Computed values

Task: estimate the MACE-MPA-0 (machine-learned potential) result for δ′-Ti2N (space group I41/amd).
Answer: E_f -1.3 eV/atom
When Ti2N (P42/mnm) is measured, the formation enthalpy is -397.4 kJ/mol (handbook value quoted as experimental).

Task: estimate the LDA result for TlInGeCl3I3 (space group R3m).
Answer: E_f -0.8 eV/atom

Q: What does SevenNet-l3i5 (machine-learned potential) give for β-quartz germanium dioxide?
A: The E_f is -1.6 eV/atom.
In the lab, GeO2 (phase not stated) shows a formation enthalpy of -131.7 kcal/mol (298 K).

Task: estimate the GGA-PBE result for Sc2InY3Al6N12 (space group P31m).
Answer: E_f -1.1 eV/atom

Task: estimate the PET-OMAD-S+D3(BJ) (machine-learned potential) result for monoclinic AlGaInN3 (space group P2_1, no. 4).
Answer: E_f -0.8 eV/atom

Task: estimate the GGA-PBE result for hexagonal MoSiC2 (space group P6_3mc, no. 186) (remark: doubtful: it includes the strain energy of another functional's geometry).
Answer: E_f 0.3 eV/atom

Task: estimate the LDA result for MoTe2 (space group P21/m) (remark: doubtful: it includes the strain energy of another functional's geometry).
Answer: E_f -0.3 eV/atom
In experiments on it, the formation enthalpy is -84 kJ/mol, or -0.2902 eV/atom (powder, 298.15 K, quoted from O'Hare and Hope).

Task: estimate the WC result for cubic Zn4Se3S (space group P-43m, no. 215) (remark: doubtful: it includes the strain energy of another functional's geometry).
Answer: E_f -0.7 eV/atom

Task: estimate the SevenNet-0 (machine-learned potential) result for trigonal ScGe2SbS5 (space group P3m1, no. 156) (remark: doubtful: it includes the strain energy of another functional's geometry).
Answer: E_f -0.6 eV/atom

Task: estimate the r²SCAN result for monoclinic Sn2Si4C3Ge3 (space group Cm, no. 8) (remark: doubtful: it includes the strain energy of another functional's geometry).
Answer: E_f 0.5 eV/atom

Task: estimate the MACE-MPA-0+D3(BJ) (machine-learned potential) result for thortveitite-type yttrium disilicate.
Answer: E_f -3.5 eV/atom

Task: estimate the GGA-PBE result for defect chalcopyrite zinc aluminum selenide.
Answer: E_f -0.8 eV/atom

Task: estimate the rev-vdW-DF2 result for monoclinic Sn2SeTe (space group P2_1/m, no. 11).
Answer: E_f -0.4 eV/atom

Q: What does GGA-PBE give for monoclinic Hf5ZrC6 (space group C2/m, no. 12)?
A: The E_f is -1.0 eV/atom.

Task: estimate the MACE-MPA-0 (machine-learned potential) result for hexagonal Co5Fe (space group P-6m2, no. 187).
Answer: E_f 0.0 eV/atom

Q: What does GGA-PBEsol give for B2 CoAl (space group Pm-3m)?
A: The E_f is -0.6 eV/atom.
Measurements on it find a formation enthalpy of -26.4 kcal/mol, or -0.572 eV/atom (CsCl type).

Task: estimate the r²SCAN result for monoclinic Zn2GaScIn2O8 (space group Pm, no. 6) (remark: doubtful: it includes the strain energy of another functional's geometry).
Answer: E_f -2.1 eV/atom

Task: estimate the GGA-PBEsol result for MnP-type NiSi (space group Pnma) (remark: doubtful: it includes the strain energy of another functional's geometry).
Answer: E_f -0.6 eV/atom
Experimentally, it has a formation enthalpy of -0.447 eV/atom.

Q: What does PET-OMAD-S (machine-learned potential) give for Cd2SeS (space group Cm)?
A: The E_f is -0.6 eV/atom.

Task: estimate the rev-vdW-DF2 result for a freestanding sheet of monoclinic ZrHfSe4 (space group C2/m, no. 12) (thickness 1 layer) (remark: doubtful: it includes the strain energy of another functional's geometry).
Answer: E_f -1.3 eV/atom

Q: What does r²SCAN give for Ag2NiSn (space group Pmn21)?
A: The E_f is 0.1 eV/atom.

Task: estimate the GGA-PBE result for h-tungsten trioxide (space group P6/mmm, no. 191).
Answer: E_f -2.2 eV/atom
In the lab, WO3 (yellow, P21/c) shows a formation enthalpy of -840 kJ/mol (298 K).

Task: estimate the optB86b-vdW result for rhombohedral Al4ZnPd (space group R-3m, no. 166) (remark: doubtful: it includes the strain energy of another functional's geometry).
Answer: E_f -0.3 eV/atom

Q: What does r²SCAN give for BaCaHfZrO6 (space group I-4)?
A: The E_f is -3.6 eV/atom.